How well do first-principles methods describe C8H4MnO4 (P2/c)?

Volume
- calculated, r2SCAN+rVV10: 10.16 Å³/atom
- experiment: 10.66 Å³/atom (296 K, diffraction)